Calculated properties

vdW-DF3-opt2 predicts that InAl2C (R-3m) (remark: doubtful: it includes the strain energy of another functional's geometry) has a formation enthalpy of -0.01 eV per atom.
DFT-HSE06 predicts that LiLa2TaO6 (P21/c) (at 6 GPa) has an average electron effective mass of 1.00 m0.
Experiment gives unstrained ZnAg2SiS4 (Pc) an optical gap of 3.28 eV (at an unstated temperature, by diffuse reflectance spectroscopy). B3PW91 predicts that wurtz-kesterite ZnAg$_2$SiS$_4$ (+1% uniaxial strain along [001]) has a calculated energy band gap of 3.25 eV.
DFT-PBEsol gives CuGeO$_3$ (R3c, #161) a formation enthalpy of -1.18 eV per atom.
When C4H6N6O3 (C2/c) is measured, the volume is 9.76 Å³/atom (100 K, diffraction). r2SCAN+D3(BJ) predicts that C$_4$H$_6$N$_6$O$_3$ (C2/c, #15) has a volume of 9.4 Å3/atom.
DFT-PBEsol gives AlAsS$_2$ (P2/c, #13) a calculated density of 3.611 g/cc, a mean NN distance of 2.396 Å, a cell length a of 7.904 Å, a b-axis lattice constant of 3.396 Å, a c-axis length of 5.875 Å and a β angle of the conventional unit cell of 104.5 °.
rVV10 gives VW$_3$S$_6$Se$_2$ (P3m1, #156) a density of states N(E) averaged over approximately E$_F$ ± 0.4 eV of 0.143 states/eV per atom, a near-E$_F$ spin polarization of -27.66 %, a VRH shear modulus G of 34.15 GPa, a Young's modulus E in the Hill approximation of 85.13 GPa, an elastic constant C$_{11}$ of 199.8 GPa and an elastic constant C$_{12}$ of 50.10 GPa.
PET-MAD-S 1.6 (machine-learned potential) gives CaLaAlS4 (P21/m) a volume of 23.6 Å3/atom.
DFT-r2SCAN gives Ru$_2$BaSiP (I4mm, #107) (-3% uniaxial strain along [001]) a cell length a of 4.178 Å, a c-axis length of 11.33 Å, a calculated density of 6.694 g/cc, a mean NN distance of 2.546 Å, a shortest Ru–neighbor distance in the first coordination shell of 2.314 Å and a longest Ru bond length in the first coordination shell of 2.347 Å.
DFT-PBEsol predicts that AlHf$_4$C$_2$As (P$\bar{6}$m2, #187) has a volume of 15.9 Å3/atom.
SevenNet-l3i5 (machine-learned potential) gives RhRu$_2$Fe (I$\bar{4}$m2, #119) (remark: not the ground state) a lowest ω$_{opt}$(Γ) (< 0 if imaginary) of -76.59 1/cm.
GAM gives Mg$_3$STe$_2$ (P3m1, #156) a B$_0$ of 36 GPa.